Simulation summary

crystal	space group	system	method	remark	result	expt.
Hg$_{4}$SiSe$_{6}$	#9	Al incorporated on the Si sublattice, 1 in 4	HSE06	doubtful: a missing or small moment may come from starting with too little spin, or none	calculated highest occupied to lowest unoccupied eigenvalue gap 0.000 eV	-
Co$_{2}$NiCu$_{3}$Al$_{6}$	#8	Pd incorporated on the Cu sublattice (site 2 of 3), 1 in 9	AM05	doubtful	cell spin magnetic moment 0.192 μB; maximum spin magnetic moment on a single atom 0.037 μB	-
SiO2	P1	Se substituting for O (site 8 of 8), 1 in 40	evGW0@r2SCAN	-	calculated largest spacing between adjacent energy levels near the Fermi level 7.942 eV; calculated highest occupied to lowest unoccupied eigenvalue gap 7.942 eV	undoped SiO2 (phase not stated): band gap 9.0 eV (300 K)
Mo2S2SeTe	Pm	sheet, 3 layers	HSE06+D3(BJ)	-	calculated minimum direct band gap 0.603 eV	-
ScCu$_{4}$In$_{3}$O$_{8}$	#10	S incorporated on the O sublattice (site 2 of 4), 1 in 16	HSE06	doubtful: it includes the strain energy of another functional's geometry	ΔE$_{sub}$ 2.87 eV	-
KInTe2	I-42d	-	HSE06	doubtful: two programs disagree under PBEsol	unit-cell parameter c 10.22 Å	-
Zr$_{3}$Se$_{4}$	#12	(110) slab, 10.4 Å film	PBEsol	-	mean density of states in a window of roughly ±0.2 eV centred on E$_{F}$ 0.634 states/eV per atom	-
CaZr$_{4}$Zn$_{5}$	#123	(110) slab, 7.1 Å film	vdW-DF-C09	-	WF 3.25 eV	-
WRh$_{2}$Cu	#139	(100) slab, 3.9 Å film	r2SCAN+SOC	-	mean density of states in a window of roughly ±0.2 eV centred on E$_{F}$ 1.116 states/eV per atom	-
In$_{3}$AsSb$_{2}$	#36	-	OFR2	-	mean density of states in a window of roughly ±0.4 eV centred on E$_{F}$ 0.352 states/eV per atom	-
ZrTi2VN4	F222	-	r2SCAN	-	mean density of states in a window of roughly ±0.4 eV centred on E$_{F}$ 0.388 states/eV per atom; maximum spin magnetic moment on a single atom 1.758 μB	-
ZnS	#156	Bi incorporated on the S sublattice (site 7 of 8), 1 in 24	HSE06	doubtful: a missing or small moment may come from starting with too little spin, or none	calculated largest spacing between adjacent energy levels near the Fermi level 1.804 eV; cell spin magnetic moment 0.000 μB; maximum spin magnetic moment on a single atom 0.000 μB	undoped ZnS (zincblende, F-43m): band gap 3.85 eV (19 K, measured value quoted from literature)
Pb$_{3}$SSe$_{2}$	#11	(100) slab, 14.8 Å film	PBEsol	-	γ$_{surf}$ 0.46 J/m²	-
MoAl$_{5}$	#167	Au incorporated on the Mo sublattice, 1 in 8	HSE06	-	mean density of states in a window of roughly ±0.4 eV centred on E$_{F}$ 0.253 states/eV per atom	-
cubic BaFeO$_{3}$	#221	vanadium incorporated on the Fe sublattice, 1 in 7	HSE06	doubtful: it includes the strain energy of another functional's geometry	ΔE$_{sub}$ -5.13 eV	-
Hf6Fe5Co	Immm	(001) surface, 6.6 Å film	PBEsol+DMFT	-	largest long-lived d-shell local moment in the paramagnetic state 0.624 μB; largest unscreened (instantaneous) d-shell local moment 1.827 μB; quasiparticle mass enhancement factor m*/m$_{b}$ 1.631	-